Simulation summary

| Crystal | Symmetry | Case | measured | Theory | Remark | Result |
|---|---|---|---|---|---|---|
| rhombohedral BaCN$_{2}$ (barium cyanamide) | R$\bar{3}$c | - | - | DD-PBE0 | - | calculated widest DOS gap near the Fermi level E$_{F}$ 4.536 eV; calculated HOMO-LUMO energy gap ΔE$_{HL}$ 4.536 eV |
| triclinic SrCaZn$_{2}$As$_{3}$ | P$\bar{1}$ | Ca$_{Sr}^{0}$ defect, calculated in a cell of 28 atoms | - | HISS | - | calculated widest DOS gap near the Fermi level E$_{F}$ 1.112 eV; calculated HOMO-LUMO energy gap ΔE$_{HL}$ 1.112 eV |
| Zn4Se3Te | Pmm2 | neutral H interstitial, 32-atom cell | - | SCAN+rVV10 | - | calculated widest DOS gap near the Fermi level E$_{F}$ 1.456 eV; calculated HOMO-LUMO energy gap ΔE$_{HL}$ 0.000 eV |
| monoclinic PbCdBr$_{2}$I$_{2}$ | C2/m | V$_{Pb}^{0}$ defect, calculated in a cell of 36 atoms | - | B3PW91 | - | calculated widest DOS gap near the Fermi level E$_{F}$ 3.007 eV; total magnetization of the cell 2 μB; maximum atom-resolved spin moment 0.142 μB |
| monoclinic Sc$_{4}$InAlN$_{6}$ | P2/m | Ga$_{Al}$ defect, 1/4 substitution | - | RS-DDH | - | calculated widest DOS gap near the Fermi level E$_{F}$ 1.827 eV; calculated HOMO-LUMO energy gap ΔE$_{HL}$ 1.827 eV |
| B8 barium monoxide | - | - | BaO (rocksalt, Fm-3m): band gap 4.0 eV | DD-r²SCANH | - | calculated widest DOS gap near the Fermi level E$_{F}$ 4.704 eV; calculated HOMO-LUMO energy gap ΔE$_{HL}$ 4.704 eV |
| monoclinic Ca$_{2}$In$_{4}$O$_{7}$N | Cm | near configuration | - | PBE0 | doubtful | calculated widest DOS gap near the Fermi level E$_{F}$ 2.183 eV |
| tetragonal Ta$_{2}$RuNiSn$_{2}$ | I$\bar{4}$2d | - | - | r2SCAN | - | calculated widest DOS gap near the Fermi level E$_{F}$ 0.406 eV; calculated HOMO-LUMO energy gap ΔE$_{HL}$ 0.406 eV |
| trigonal Hf$_{2}$ZrS$_{4}$Se$_{2}$ | P3m1 | As$_{Se}$ defect (next to 3 Hf), 1/8 substitution | - | HSE06+D3(BJ) | doubtful: the k-mesh, or the interpolation on it, may be too coarse | calculated widest DOS gap near the Fermi level E$_{F}$ 0.310 eV |
| monoclinic Ag$_{5}$Hg$_{4}$P$_{8}$Cl$_{5}$ | C2/m | V$_{P}^{0}$ defect (next to 1 Ag, 2 Hg and 1 P), calculated in a cell of 44 atoms | - | r2SCAN | - | calculated widest DOS gap near the Fermi level E$_{F}$ 0.392 eV; calculated HOMO-LUMO energy gap ΔE$_{HL}$ 0.000 eV |
| orthorhombic BaP$_{10}$ | Cmc2$_{1}$ | Pb$_{P}$ defect (site 6 of 8), 1/60 substitution | - | HSE06 | - | calculated widest DOS gap near the Fermi level E$_{F}$ 1.059 eV; calculated HOMO-LUMO energy gap ΔE$_{HL}$ 0.000 eV |
| rhombohedral TlCrC$_{2}$O$_{6}$ | R$\bar{3}$ | - | - | HSE06 | - | calculated widest DOS gap near the Fermi level E$_{F}$ 4.447 eV; calculated HOMO-LUMO energy gap ΔE$_{HL}$ 4.447 eV; maximum atom-resolved spin moment 2.623 μB |
| InAl5P2Sb4 | Cm | Ga substituting for Al (site 2 of 5), 20% Ga | - | HSE06 | - | calculated widest DOS gap near the Fermi level E$_{F}$ 0.569 eV; calculated HOMO-LUMO energy gap ΔE$_{HL}$ 0.569 eV |
| tetragonal Li$_{2}$TlAsS$_{4}$ | I$\bar{4}$2m | Pb$_{Li}$ defect, 1/8 substitution | - | BLYP | - | calculated widest DOS gap near the Fermi level E$_{F}$ 1.295 eV; calculated HOMO-LUMO energy gap ΔE$_{HL}$ 0.000 eV |
| trigonal CsMnBiCl$_{6}$ | P312 | - | - | r2SCAN | - | calculated widest DOS gap near the Fermi level E$_{F}$ 3.440 eV; calculated HOMO-LUMO energy gap ΔE$_{HL}$ 3.440 eV |
| tetragonal HgZnSeTe | P$\bar{4}$m2 | In$_{Zn}$ defect (next to 4 Te), 1/8 substitution | - | HSE06 | - | calculated widest DOS gap near the Fermi level E$_{F}$ 0.552 eV; calculated HOMO-LUMO energy gap ΔE$_{HL}$ 0.000 eV |
| monoclinic Cd$_{3}$ZnSSe$_{3}$ | Pm | V$_{Se}^{0}$ defect (site 3 of 3), calculated in a cell of 32 atoms | - | optB88-vdW | - | calculated widest DOS gap near the Fermi level E$_{F}$ 1.303 eV; calculated HOMO-LUMO energy gap ΔE$_{HL}$ 1.303 eV |
| GaBP2 | P-4m2 | neutral H interstitial, 32-atom cell | - | HSE06 | - | calculated widest DOS gap near the Fermi level E$_{F}$ 0.857 eV; calculated HOMO-LUMO energy gap ΔE$_{HL}$ 0.857 eV; total magnetization of the cell 0.999 μB; maximum atom-resolved spin moment 0.293 μB |
| monoclinic Sn$_{3}$Ge$_{5}$Se$_{5}$Te$_{3}$ | Cm | V$_{Se}^{0}$ defect (site 1 of 4), calculated in a cell of 32 atoms | - | HSE06 | - | calculated widest DOS gap near the Fermi level E$_{F}$ 0.706 eV; calculated HOMO-LUMO energy gap ΔE$_{HL}$ 0.706 eV |
| monoclinic MgSnSi$_{2}$O$_{7}$ | C2 | Ge$_{Si}$ defect, 1/6 substitution | - | PBEsol0 | - | calculated widest DOS gap near the Fermi level E$_{F}$ 5.913 eV; calculated HOMO-LUMO energy gap ΔE$_{HL}$ 5.913 eV |
| Sr2Mn2O5 | Pbam | Pb substituting for Mn, 1 in 8 | - | HSE06 | not the ground state | calculated widest DOS gap near the Fermi level E$_{F}$ 1.262 eV; calculated HOMO-LUMO energy gap ΔE$_{HL}$ 1.262 eV; total magnetization of the cell 27 μB; maximum atom-resolved spin moment 3.417 μB |
| Cu2HgSnTe4 | I-42m | - | - | PBE0 | - | calculated widest DOS gap near the Fermi level E$_{F}$ 0.981 eV; calculated HOMO-LUMO energy gap ΔE$_{HL}$ 0.981 eV |
| scheelite-type LuVO4 | I41/a | Ta substituting for V, 1 in 4 | undoped LuVO4 (I41/amd): band gap 3.87 eV (luminescence excitation spectra) | HSEsol | - | calculated widest DOS gap near the Fermi level E$_{F}$ 4.192 eV; calculated HOMO-LUMO energy gap ΔE$_{HL}$ 4.192 eV |
| rhombohedral MgCd$_{6}$SeTe$_{6}$ | R3m | Cl$_{Se}$ defect, 1/4 substitution | - | HSE06 | - | calculated widest DOS gap near the Fermi level E$_{F}$ 1.313 eV; calculated HOMO-LUMO energy gap ΔE$_{HL}$ 0.000 eV |